DFT results

Q: What does LDA give for InGaSc2O6 (space group Cm) (remark: doubtful: it includes the strain energy of another functional's geometry)?
A: The enthalpy of formation is -2.85 eV/atom.

Experimentally, TaSi2 (P6422) has a formation enthalpy of -28.5 kcal/mol, or -0.412 eV/atom (hexagonal, 298 K).
Task: estimate the PET-OMat-S (machine-learned potential) result for C40 TaSi2.
Answer: enthalpy of formation -0.47 eV/atom

Q: What does GGA-PBE give for ordered Cs0.5Li0.5Br (space group P4/nmm)?
A: The enthalpy of formation is -1.76 eV/atom.

Task: estimate the PBE+D3(BJ) result for CuGaIBr3 (space group Cm).
Answer: enthalpy of formation -0.67 eV/atom

Q: What does PET-OMAD-S (machine-learned potential) give for MgPb4SnS6 (space group P2/m)?
A: The enthalpy of formation is -0.67 eV/atom.

Q: What does LAK give for an atomically thin sheet of SnPtS2TeSe (remark: doubtful: it includes the strain energy of another functional's geometry)?
A: The enthalpy of formation is -0.29 eV/atom.

Q: What does SevenNet-0 (machine-learned potential) give for KCo2SbAs (space group I4mm)?
A: The enthalpy of formation is -0.30 eV/atom.

Task: estimate the rVV10 result for BaGaSn4 (space group P3m1) (remark: doubtful: it includes the strain energy of another functional's geometry).
Answer: enthalpy of formation -0.28 eV/atom

Task: estimate the r²SCAN result for ScInSiGeO7 (space group P1) (remark: doubtful: it includes the strain energy of another functional's geometry).
Answer: enthalpy of formation -2.65 eV/atom

Task: estimate the GGA-PBEsol result for NbV3O10 (space group Pm) (remark: doubtful: it relaxed to a cell whose proportions differ from the given one's by over 8%).
Answer: enthalpy of formation -2.38 eV/atom

Task: estimate the r²SCAN+D4 result for Sb4SeS3Te2 (space group Pm).
Answer: enthalpy of formation -0.25 eV/atom

Task: estimate the vdW-DF-cx result for Zr3WO8 (space group P1) (remark: doubtful: it includes the strain energy of another functional's geometry).
Answer: enthalpy of formation -3.18 eV/atom

Task: estimate the PET-OMat-S (machine-learned potential) result for Sc3AlInN5 (space group Imm2).
Answer: enthalpy of formation -1.29 eV/atom

Task: estimate the GGA-PBE result for Ca2SnO4 (space group Pbam).
Answer: enthalpy of formation -2.47 eV/atom

Q: What does r²SCAN give for Ru2NiSi6 (space group Immm)?
A: The enthalpy of formation is -0.38 eV/atom.

Task: estimate the LDA result for Ba2FeTaO6 (space group P4/mmm).
Answer: enthalpy of formation -2.97 eV/atom

Task: estimate the LAK result for Zr2Ti3Nb (space group P-6m2) (remark: doubtful: it includes the strain energy of another functional's geometry).
Answer: enthalpy of formation 0.15 eV/atom

Q: What does r²SCAN give for Pd4SiGe3 (space group Pm) (remark: doubtful: it includes the strain energy of another functional's geometry)?
A: The enthalpy of formation is -0.44 eV/atom.

Q: What does GGA-PBE give for ordered SnSe1.75S0.25 (space group R3m) (remark: doubtful: it includes the strain energy of another functional's geometry)?
A: The enthalpy of formation is -0.28 eV/atom.

Q: What does PET-MAD-S 1.6 (machine-learned potential) give for MoSeTe (space group C2/m) (remark: doubtful: it includes the strain energy of another functional's geometry)?
A: The enthalpy of formation is -0.51 eV/atom.

Q: What does rev-vdW-DF2 give for SnSb2Se2Te2 (space group R3m)?
A: The enthalpy of formation is -0.25 eV/atom.

Q: What does PW91 give for Pb3S2Se (space group C2/m) (remark: doubtful: it includes the strain energy of another functional's geometry)?
A: The enthalpy of formation is -0.58 eV/atom.

Q: What does GGA-PBEsol give for WGeSi (space group I4mm)?
A: The enthalpy of formation is -0.21 eV/atom.

In experiments on HfSiO4 (I41/amd), the formation enthalpy is -2050 kJ/mol (powder, 298 K, drop solution calorimetry).
Q: What does SCAN give for zircon-type HfSiO4 (remark: doubtful: it includes the strain energy of another functional's geometry)?
A: The enthalpy of formation is -3.53 eV/atom.